Simulation summary

crystal & symmetry & system & method & remark & volume [Å³ per atom] & expt. \\
\hline
TaW$_{4}$N$_{5}$ & I4/m & at a pressure of 3 GPa & PBEsol & - & 10.3 & - \\
NiMn$_{3}$La$_{4}$Si$_{4}$ & Pmm2 & - & PBEsol & - & 19.5 & - \\
HfZr2TaTe8 & P2/m & - & optB88-vdW & - & 30.4 & - \\
cubic perovskite strontium stannate & - & at a pressure of 5 GPa & PBE & doubtful & 13.4 & SrSnO3 (Pnma) at ambient pressure: volume 13.07 Å³/atom (diffraction) \\
ordered In$_{0.25}$Ga$_{0.75}$Te & P3m1 & -1.5% [1$\bar{1}$00] uniaxial strain & rVV10 & - & 32.6 & - \\
cubic tungsten trioxide & - & ε$_{biax}$ = -1.5% in the (001) plane & PBEsol & - & 13.3 & unstrained WO3 (P21/c): volume 13.24 Å³/atom (diffraction) \\
C & Fd-3m & +1% biaxial strain in the (001) plane & Tersoff (force field) & - & 5.8 & unstrained C (Fd-3m): volume 5.67 Å³/atom (323 K, diffraction) \\
YHfNO2 & Pmma & - & MACE-MPA-0 (machine-learned potential) & - & 13.7 & - \\
cubic perovskite lanthanum titanium trioxide & - & ε$_{biax}$ = -1.2% in the (001) plane & r²SCAN+rVV10 & - & 11.9 & unstrained LaTiO3 (Pm-3m): volume 12.05 Å³/atom (diffraction) \\
indium phosphate (InPO$_{4}$) & P3$_{1}$21 & - & PBEsol & - & 14.1 & InPO4 (Cmcm): volume 11.75 Å³/atom (diffraction) \\
wolframite-type iron tungstate & - & - & PET-OMat-S (machine-learned potential) & - & 11.8 & volume 11.31 Å³/atom (diffraction) \\
SrCaF4 & R-3m & - & PBE+D3(BJ) & - & 15.2 & - \\
Zn3B2Ge3C2 & P-6m2 & - & PET-OMat-S (machine-learned potential) & - & 13.3 & - \\
ordered PbS$_{0.6}$Te$_{0.4}$ & R$\bar{3}$m & ε$_{biax}$ = +0.8% in the (0001) plane & MACE-MPA-0 (machine-learned potential) & - & 30.6 & - \\
Ga5As3Sb2 & R3m & - & SevenNet-0 (machine-learned potential) & - & 26.1 & - \\
HgSnSeTe & Pm & ε$_{biax}$ = +0.8% in the (100) plane & rVV10 & - & 29.6 & - \\